Simulation summary

| Crystal | Symmetry | Case | Method | Remark | Mean electron effective mass [electron masses] | observed |
|---|---|---|---|---|---|---|
| monoclinic Ga4ScAlN6 | Cm | -3.6% axial strain in the [001] direction | PBE | - | 0.22 | - |
| HfZr3O8 | P-4m2 | - | AM05 | - | 0.82 | - |
| tetragonal barium titanate | - | - | PBEsol | doubtful | 0.59 | electron mass 6.5 m_e (n-type) |
| Ge3Sn3N8 | Cc | - | PBE | - | 0.16 | - |
| KBe2BO3F2 | R32 | - | PBEsol | - | 0.58 | - |
| orthorhombic ordered MoS0.5Se1.5 | Imm2 | (010) biaxial strain, ε_∥ = +2%, ε_⊥ = 0 | LDA | - | 0.62 | - |
| monoclinic LaScSi2O7 | C2 | cell parameters taken from LaLuSi2O7 | revPBE | - | 2.91 | - |
| Ag2PbGeTe4 | Ama2 | -2.4% biaxial strain in the (001) plane, other dimensions held | TPSS | - | 0.35 | - |
| monoclinic MnZnS2 | Cm | - | PBEsol | doubtful | 1.18 | - |
| orthorhombic In2GaAl4P7 | Imm2 | +1% isotropic strain within the (001) plane | PBE | - | 0.42 | - |
| triclinic CHfSiO6 | P1 | +1% isotropic strain within the (100) plane | SCAN | - | 1.93 | - |
| trigonal ScIn3O6 | P-3m1 | - | PBEsol | - | 0.22 | - |
| rhombohedral InAlO3 | R32 | - | PBEsol | - | 0.26 | - |
| tetragonal Cs2LiInCl6 | P4/mmm | - | r2SCAN | - | 0.64 | - |
| cubic Ca3AsCl3 | Pm-3m | - | PBEsol | - | 0.42 | - |
| indium phosphide | - | +1.2% isotropic strain within the (001) plane | PBE | - | 0.05 | unstrained InP (zincblende, F-43m): electron mass 0.08 m_e (298 K) |
| ScAl4BN6 | P3m1 | - | PBE | - | 1.37 | - |
| anti-Ruddlesden-Popper Sr4Sb2O | - | - | r2SCAN | - | 0.24 | - |
| ScTlMo2O8 | P-3m1 | -2.4% uniaxial strain along [0001] | LDA | doubtful | 1.28 | - |
| tetragonal aluminum vanadate | I-4m2 | +0.5% isotropic strain within the (100) plane | PBE | doubtful | 0.44 | - |
| monoclinic InGaAl2N4 | Pm | -1% isotropic strain within the (001) plane | WC | - | 0.21 | - |
| orthorhombic LiInSeTe | I212121 | +1.5% isotropic strain within the (001) plane | AM05 | - | 0.21 | - |
| Al5InTe3Se3 | - | two-dimensional crystal, +1% in-plane biaxial strain | LDA | - | 0.29 | - |
| orthorhombic IrHf2TaO8 | Cmm2 | - | r2SCAN | - | 0.65 | - |
| trigonal Cd3S2Se | P3m1 | +0.75% isotropic strain within the (0001) plane | PBE | - | 0.09 | - |
| orthorhombic CsCu2Br3 | Cmcm | - | GLLB-SC | - | 0.39 | - |
| cubic VCoSi | F-43m | -2% isotropic strain within the (001) plane | PBEsol | - | 0.24 | - |
| defect chalcopyrite cadmium gallium selenide | I-4 | +2% isotropic strain within the (110) plane | GLLB-SC | - | 0.17 | unstrained CdGa2Se4 (I-4): electron mass 0.14 m_e (single crystal, 13 K, analysis of measured exciton spectra) |
| GeSi4C5 | P3m1 | on the lattice of SnSi4C5 | PBE | - | 0.34 | - |
| O3-NaRhO2 | - | -3% isotropic strain within the (0001) plane | PBEsol | - | 0.75 | - |
| monoclinic ordered Sn0.75Ge0.25O | P21 | - | LDA | - | 0.33 | - |
| tetragonal Sn2ZrTiO6 | P4mm | - | rSCAN | doubtful | 1.22 | - |